Calculated properties

crystal	space group	system	functional	remark	average volume per atom [Å³/atom]	measured
rhombohedral ZrSn₃S₇Se	R3m	-	MACE-MPA-0 (machine-learned potential)	-	24.7	-
tetragonal Ru₃Mo₄	I4/mmm	-	DFT-r2SCAN	-	15.0	-
monoclinic IrSn	P2₁/c	-	PET-OMat-S (machine-learned potential)	-	18.1	IrSn (P63/mmc): volume 19.05 Å³/atom (diffraction)
trigonal ordered Cd₀.₅Zn₀.₅S	P3m1	-	Stillinger-Weber (force field)	-	22.1	-
rhombohedral Sc₆C₃N₂	R3̄m	-	MACE-MPA-0 (machine-learned potential)	-	15.0	-
tetragonal Tl₂NbBr₄I₂	I4/mmm	-	PET-OMat-S (machine-learned potential)	-	36.5	-
orthorhombic Mo₃NbCN₂	Imm2	-	DFT-r2SCAN	-	11.4	-
tetragonal ordered In₀.₆Ga₀.₄Sb	I4̄m2	-	DFT-PBEsol	-	32.2	-
Zn2GeO4	R-3	-	rigid-ion Morse (force field)	-	13.2	volume 13.41 Å³/atom (diffraction)
V3NbFe2	P4/mmm	-	DFT-r2SCAN	doubtful	13.9	-
tetragonal LaIrAs	I4₁md	-	DFT-PBEsol	-	21.6	-
Mo3Ir4Co	Cmm2	-	DFT-r2SCAN	-	14.3	-
orthorhombic Rh₄CuAl₃	Pmmm	at 1.5 GPa	DFT-PBEsol	-	12.9	-
Ga5PAs4	Imm2	-	MACE-MPA-0 (machine-learned potential)	-	23.0	-
orthorhombic CO₂	Pbcn	at 2 GPa	r2SCAN+D4	-	12.4	CO2 (Pa-3) at ambient pressure: volume 14.82 Å³/atom (150 K, diffraction)
monoclinic BaHfSb₂O₈	C2/m	+1.5% biaxial strain in the (001) plane	MACE-MPA-0+D3(BJ) (machine-learned potential)	-	17.6	-